1. Rh36 Ru1 Sn23 (R3, #146): DFT-r2SCAN volume 18 Å³/atom
2. Be2 Cu1 Ga1 S4 (I-42m, #121): r2SCAN+rVV10 formation energy -1.0 eV/atom
3. chalcopyrite silver aluminum disulfide: DFT-r2SCAN depth of the self-trapped hole's level 0.29 eV, hole self-trapping energy 0.06 eV
4. BaTa2O6 (barium metatantalate) (Pbam, #55), (100) facet, against: InP: DFT-r2SCAN semilocal ionisation energy 6.36 eV, semilocal electron affinity 2.89 eV
5. As1 Bi2 Pd3 (Cmc21, #36): DFT-r2SCAN formation energy -0.3 eV/atom
6. Sn2 Ti1(011) slab (Fddd, #70): DFT-r2SCAN surface energy 0.8 J/m2
7. Fr3As2Cl9 (Pnma): DFT-r2SCAN formation energy -1.5 eV/atom
8. Sc2HfN3 (I4/mmm): DFT-r2SCAN bulk modulus 238 GPa
9. Na3GdI6 (C2): PBEsol ΔSCF, scaled to measurement estimated energy of Ce³⁺'s lowest 4f-5d absorption 3.37 eV
10. Cu1 Ga8 Sc2(112) slab (P4/mmm, #123): r2SCAN+rVV10 surface energy 1.1 J/m2
11. Ca2 N2 Sn1 (P42/mbc, #135): DFT-r2SCAN density 4.41 g/cm³, energy above competing phases -20 meV/atom, cohesive energy 4.22 eV/atom, states at Fermi level 0.05 per eV per atom
12. Cd1 Ge2 Y2 (P4/mbm, #127): DFT-r2SCAN volume 22 Å³/atom
13. Al1 Co2 Nd2 (Immm, #71): DFT-r2SCAN shear modulus 24 GPa, Young's modulus 66 GPa
14. Ba24Te15SO72 (P3m1): DFT-r2SCAN volume 15 Å³/atom
15. HfOS (hafnium oxysulfide) (P4/nmm, #129): DFT-r2SCAN magnetic moment 0.0 μB/atom
16. PbLa2Te4 (I-42d): r2SCAN+rVV10 shear modulus 23 GPa, Young's modulus 60 GPa
17. AlAsO4 (aluminium arsenate) (Pbcn, #60): DFT-HSE06 theoretical band gap 2.8 eV
18. Co2GeO4 (Fd-3m): DFT-HSE06 (remark: the magnetic order is undecided) magnetic moment 0.9 μB/atom
19. Al2 Mn1 Rh1 (P4/mmm, #123): r2SCAN+rVV10 magnetic moment 0.6 μB/atom
20. Te2O5 (tellurium pentoxide) (P21, #4), (001) facet: r2SCAN+rVV10 ionization potential 7.4 eV
21. full-Heusler LiRhGa2(110) slab: DFT-r2SCAN surface energy 1.0 J/m2
22. Ba1 La1 Te3 Zn1 (Pnma, #62): r2SCAN+rVV10 density 6.12 g/cm³, energy above competing phases 134 meV/atom, cohesive energy 4.06 eV/atom, states at Fermi level 0.35 per eV per atom
23. BaEr2NiO5 (Immm): r2SCAN+U density 8.43 g/cm³, energy above competing phases 12 meV/atom
24. Ca2 Co1 Ge2 O7(111) slab (P-421m, #113): DFT-r2SCAN surface energy 0.9 J/m2
25. Mg4 Nb2 O9 (P-3c1, #165): DFT-r2SCAN energy of the cheapest swap of two unlike atoms 1.82 eV
26. Al2 Cu1 Mn1 (P4/mmm, #123), double counting: fixed, kelvin: 600: r2SCAN+DMFT at 600 K with a fixed double counting magnetic ions' share of the states at the poorer edge of the gap by DMFT, taken as 0 if there is no gap or a wide band sets it 0.00 %
27. Pa2 S6 V1 (C2/m, #12): r2SCAN+rVV10 volume 20 Å³/atom
28. YHfN2 (R-3m): DFT-r2SCAN resistivity at 300 K of a square wire 8 nm wide in r2SCAN 26.5 μΩ cm
29. Mo3 Ta4 W2(110) slab (I4/mmm, #139): DFT-r2SCAN (remark: on (110), O next to Mo and Ta, H to Mo and W) barrier to splitting adsorbed H2O in r2SCAN 0.35 eV, transition-state energy for splitting H2O in r2SCAN -0.373 eV
30. Bi1 Sc1 Te3(11-20) slab (R3m, #160): the study of adsorption in HSE06+D4 (starting from r2SCAN+rVV10's structures) adsorption energy of CO by HSE06+D4 -0.84 eV
31. Ni4 P2 Y1 (P42/mnm, #136): DFT-r2SCAN density 7.19 g/cm³, energy above competing phases 9 meV/atom, cohesive energy 5.07 eV/atom, states at Fermi level 0.72 per eV per atom
32. ordered HgSe0.75S0.25(110) slab (Pmn21, #31): r2SCAN+rVV10 surface energy 0.2 J/m2